{"formula": "W4S3Se5", "sg": "Cm", "case": "+1.5% biaxial strain in the (100) plane", "xc": "PBE+D3(BJ)", "V/N [Å³ per atom]": 19.4}
{"formula": "cubic CoPt", "sg": "Pm-3m, no. 221", "xc": "DFT-PBE", "net spin moment [μ_B/atom]": 1.16, "experimental value": "CoPt (CuAu type, P4/mmm): saturation moment per atom 1 μB (0 K, ordered state)"}
{"formula": "alpha-Ga2O3", "sg": "R-3c, no. 167", "case": "ε_biax = +1.6% in the (0001) plane", "xc": "GFN1-xTB (tight binding)", "strain energy per atom [meV per atom]": 4.767, "mean in-plane stress σ_∥ (positive = tensile) [GPa]": 4.491}
{"formula": "Rb2Pd3Se4", "sg": "Fddd", "case": "+1% uniaxial strain along [010]", "xc": "LAK", "calculated minimum vertical band gap [eV]": 1.314}
{"formula": "tetragonal Al3AsSb2", "sg": "I-4m2, no. 119", "xc": "r2SCAN+D3(BJ)", "remark": "without LO-TO splitting", "ω_max(Γ) [cm^-1]": 361}
{"formula": "rhombohedral BAlAsSb", "sg": "R3m, no. 160", "xc": "DFT (LDA)", "remark": "doubtful: it includes the strain energy of another functional's geometry", "heat of formation [eV/atom]": 0.05}
{"formula": "orthorhombic Pt2PbSi", "sg": "Pmc2_1, no. 26", "case": "with the lattice vectors of Pt2GeSi", "xc": "DFT-PBE", "mean density of states in a window of roughly ±0.2 eV centred on E_F [states/eV per atom]": 0.222}
{"formula": "rhombohedral TaNbC2", "sg": "R-3m, no. 166", "xc": "PW91", "mean density of states in a window of roughly ±0.2 eV centred on E_F [states/eV per atom]": 0.348, "average Fermi velocity [10⁵ m/s]": 7.079}
{"formula": "monoclinic ZrTaNbN3", "sg": "C2/c, no. 15", "case": "uniaxial [001] strain of +0.5%", "xc": "DFT-PBE", "a-axis length [angstrom]": 5.541, "b [angstrom]": 9.374, "cell parameter along the c axis [angstrom]": 5.482, "density [g cm⁻³]": 9.994, "mean nearest-neighbour distance [angstrom]": 2.196, "minimum first-shell distance around Nb [angstrom]": 2.224}
{"formula": "NiAs-type MgSe", "xc": "DFT-PBE", "V/N [Å³ per atom]": 21.5}
{"formula": "chalcopyrite CuInS2", "sg": "I-42d, no. 122", "case": "ε_biax = -2% in the (100) plane", "xc": "PET-OMat-S (machine-learned potential)", "V/N [Å³ per atom]": 21.4, "experimental value": "unstrained CuInS2 (I-42d): volume 21.20 Å³/atom (diffraction)"}
{"formula": "10H-ZnS", "case": "ε_biax = +0.8% in the (0001) plane", "xc": "HSE06@PBE", "calculated minimum vertical band gap [eV]": 3.232, "experimental value": "unstrained ZnS (sphalerite, F-43m): band gap 3.6 eV"}